{"compound": "Hf2Ti7MnNb2N12", "space_group": "I4mm", "system": "middle pair", "method": "r²SCAN+rVV10", "density of states within about 0.4 eV of the Fermi level [states/eV per atom]": 0.391, "spin polarisation near the Fermi level [%]": -1.30, "net spin moment of the cell [μB]": 8.223, "largest spin moment on one atom [μB]": 3.798}
{"compound": "NaLiBeGeSe4", "space_group": "I-4", "method": "r²SCAN", "remark": "doubtful: the cell and its end members may not have kept one structure", "energy of mixing from Na2BeGeSe4 and Li2BeGeSe4 in the I-4 structure [meV/atom]": 10.28}
{"compound": "Hf₃NbN₄", "space_group": "#166", "method": "LDA", "remark": "doubtful", "density of states within about 0.4 eV of the Fermi level [states/eV per atom]": 0.338}
{"compound": "Mg4ZnIn5", "space_group": "P4/mmm", "system": "(110) surface, 6.7 Å film", "method": "r²SCAN", "remark": "doubtful", "density of states within about 0.2 eV of the Fermi level [states/eV per atom]": 0.466}
{"compound": "Hf3ZrTaS10", "space_group": "P3m1", "method": "rVV10", "lattice constant a [Å]": 3.625, "lattice constant c [Å]": 29.29}
{"compound": "Ag3Al", "space_group": "C2/c", "system": "(001) surface, 11.7 Å film", "method": "mBEEF", "density of states within about 0.2 eV of the Fermi level [states/eV per atom]": 0.289}
{"compound": "BaIrGa₂", "space_group": "#194", "method": "r²SCAN+rVV10", "density of states within about 0.4 eV of the Fermi level [states/eV per atom]": 0.642}
{"compound": "Nb₂Pd", "space_group": "#129", "system": "Hf dopant on a Nb site (next to 13 Nb and 1 Pd), 1 in 16", "method": "HISS", "density of states within about 0.4 eV of the Fermi level [states/eV per atom]": 0.651}
{"compound": "hexagonal YGaO₃", "space_group": "#185", "system": "Pb dopant on a Ga site, 1 in 6", "method": "GGA-PBEsol", "remark": "doubtful: the moment doesn't fit the electron count, so bands are partly filled on this k-mesh", "net spin moment of the cell [μB]": 0.875, "largest spin moment on one atom [μB]": 0.167}
{"compound": "ferroelectric lithium tantalate", "experimental value": "a = 5.159, c = 13.76 Å (rhombohedral)", "method": "GGA-PBEsol", "lattice constant a [Å]": 5.139, "lattice constant c [Å]": 13.77}
{"compound": "SrRhZn(100) slab", "space_group": "#129", "system": "11.2 Å film", "method": "TM", "work function [eV]": 3.0}
{"compound": "AuGa(110) slab", "space_group": "#62", "system": "9.3 Å film", "experimental value": "bulk AuGa (Pnma): band gap = 0 eV (a metal, no gap)", "method": "HSE", "calculated band gap [eV]": 0.0}
{"compound": "CoAu₂AgIn", "space_group": "#156", "method": "GGA-PBEsol", "density of states within about 0.4 eV of the Fermi level [states/eV per atom]": 0.817, "spin polarisation near the Fermi level [%]": -51.45, "largest spin moment on one atom [μB]": 1.387}
{"compound": "SrAu2P", "space_group": "I-4m2", "system": "(100) surface, 4.3 Å film", "method": "BEEF-vdW", "work function [eV]": 3.9}
{"compound": "Ti₂AgAl₃", "space_group": "#166", "system": "neutral missing Al atom, 24-atom cell, from the pure elements", "method": "SevenNet-0 (machine-learned potential)", "defect formation energy [eV]": 1.3}
{"compound": "Hf₃TiTe₈", "system": "As dopant on a Te site (next to 3 Hf) in a sheet, 1 in 24", "method": "r²SCAN+SOC", "remark": "doubtful: it includes the strain energy of another functional's geometry", "substitution energy [eV]": 0.7}